First-principles data

compound & symmetry & system & theory & remark & result & expt. \\
\hline
La3BiO6 & R-3 & - & HSE & - & magnetic moment 0.00 μ_B/atom & - \\
intermetallic CoPdSn₄ & P4/mmm, No. 123 & - & r²SCAN & - & average volume per atom 20.9 A^3/atom & - \\
Fe8Ir & I4/mmm & - & r²SCAN & - & E_p,mid/E_p,max of the three principal plasma energies 0.92; α_sol (flat surface) 39 %; luminous transmittance in daylight (10 nm film) 23 %; plasmonic FOM (−Re ε/Im ε) at 250 nm 0.71; 250 nm reflectivity 56 %; absolute reflectance anisotropy between polarizations at 250 nm 2 points & - \\
W₁₇O₄₇ (tungsten oxide) & P2/m, No. 10 & - & r²SCAN & - & crystallographic density D_x 7.49 g/cm³; E_compound − E_competing phases -2 meV per atom; atomisation energy per atom 6.51 eV per atom; total DOS at the Fermi energy 0.17 per eV per atom & - \\
GaSr₂SbO₆ & I4/m, No. 87 & (103)-oriented surface & r²SCAN & may be polar & surface energy 1.39 J m⁻² & - \\
InAs & P42/mnm & - & HSE & - & theoretical direct band gap 0.55 eV; bandgap calculated with spin–orbit coupling (SOC) 0.43 eV & InAs (F-43m): band gap 0.35 eV (bulk); InAs (zinc blende, F-43m): band gap 0.42 eV \\
β-GaNaO₂ & - & - & phonons at Γ and the response to a field (r2SCAN) & - & relative permittivity ε_r (static, AMSET input) 6.2; effective polar phonon energy 65 meV & - \\
Mg₂PbN (magnesium lead nitride) & P6₃/mmc, No. 194 & - & r²SCAN & - & bulk modulus B_0 69 GPa & - \\
ZrTaOs & Imma & (103) surface & r²SCAN & - & surface energy 2.77 J m⁻² & - \\
Ga₂Te₃ (gallium telluride) & Cc, No. 9 & (021)-oriented surface & r2SCAN+rVV10 & - & surface energy 0.49 J m⁻² & - \\
pyrochlore Y₂Ge₂O₇ & Fd3̄m, No. 227 & - & r²SCAN & - & static dielectric constant κ 16.9 & - \\
MgGa₂S₄ (magnesium gallium sulfide) & R3̄m, No. 166 & (0001)-oriented surface & r2SCAN+rVV10 & - & surface energy 0.13 J m⁻² & - \\
AgIn₅Te₈ (silver indium telluride) & P4̄2m, No. 111 & - & AMSET (on r2SCAN's bands) & - & electron drift mobility in the photodiode 581.1 cm²/(V s); photodiode hole mobility μ_h 78.1 cm²/(V s) & - \\
YNiAg & Cmcm & - & r²SCAN & - & magnetic moment 0.00 μ_B/atom & - \\
intermetallic Ag₂Au₂In & C2/c, No. 15 & (113̄)-oriented surface & r²SCAN & - & electron work function 4.53 eV & - \\
CoP₂ (cobalt phosphide) & P2₁/c, No. 14 & - & r²SCAN & - & bulk modulus B_0 176 GPa & - \\